Simulation summary

We ran HSE12s on rhombohedral AlPt2Zn2Ga2 in R-3m (on the lattice of MgPt2Zn2Ga2) and found that its theoretical band gap Eg is 0.00 eV.
We ran DD-RSH-CAM on CaAuF5 in P-1 (+0.5% biaxial strain in the (001) plane) and found that its theoretical band gap Eg is 8.85 eV.
When rhombohedral CaIn2PbBr6 in R3 (+3% uniaxial strain along [0001]) is calculated with rev-vdW-DF2, the theoretical band gap Eg is 3.01 eV.
We ran N12-SX on monoclinic Sr2Pb4Sb3As in Cm and found that its theoretical band gap Eg is 0.33 eV.
We ran HSE06 on cubic Ba4Te3O in Pm-3m and found that its theoretical band gap Eg is 1.85 eV.
We ran DSH on tetragonal Bi3S3O2 in I4/mmm (+0.8% biaxial strain in the (001) plane) and found that its theoretical band gap Eg is 0.79 eV.
When tetragonal Sc3PTe2 in I4/mmm is calculated with HSE06, the theoretical band gap Eg is 0.00 eV.
We ran LDA on cubic CaIn2O4 in Fd-3m (-3.6% biaxial strain in the (001) plane) and found that its theoretical band gap Eg is 1.99 eV. When unstrained CaIn2O4 (orthorhombic, Pnma) is measured, the band gap is 3.88 eV (powder, diffuse reflectance).
When orthorhombic AtCl3 in Cmc21 (+3.6% shear strain between [100] and [001]) is calculated with r2SCAN+D3(BJ), the theoretical band gap Eg is 1.56 eV.
When GaAl2B2Sb5 in R3m is calculated with HSE06, the theoretical band gap Eg is 0.24 eV.
When orthorhombic CeZn2GaAl in Imm2 is calculated with AM05, the theoretical band gap Eg is 0.00 eV.
When hexagonal Hf5AlC2 in P-6m2 is calculated with HSE12s, the theoretical band gap Eg is 0.00 eV.